When HBO2 (metaboric acid) (space group R-3m, #166) is calculated with HSE06, the calculated least direct gap is 10.17 eV and the density is 3.35 g/cm³. In experiments on HBO2 (metaborite, P-43n), the density is 2.47 g/cm³ (measured specific gravity). We ran HSE06 on GePtS (space group P2_13, #198) and found that its calculated least direct gap is 1.94 eV, its density is 9.83 g/cm³ and its energy above competing phases is 19 meV/atom. We ran HSE06 on Bi2PbSe4 (space group R-3m, #166) and found that its calculated least direct gap is 0.90 eV. Experimentally, it has a band gap of 0.32 eV. We ran HSE06 on BaHgO2 (space group Pnnm) and found that its calculated least direct gap is 4.35 eV. When O6Rh2U (space group P-31m, #162) is calculated with HSE06, the calculated least direct gap is 1.74 eV. When MoO3 (molybdenum trioxide) (space group Cmcm, #63) is calculated with r²SCAN+rVV10, the calculated least direct gap is 1.87 eV. When MoO3 (orthorhombic alpha-MoO3, Pnma) is measured, the smallest direct gap is 3.2 eV (nanostructure, diffuse reflectance spectroscopy). When NaInI4 (sodium tetraiodoindate) (space group Pmn2_1, #31) is calculated with HSE06, the calculated least direct gap is 3.16 eV. When NaRb2Sb2Y (space group P-4m2, #115) is calculated with HSE06, the calculated least direct gap is 2.22 eV.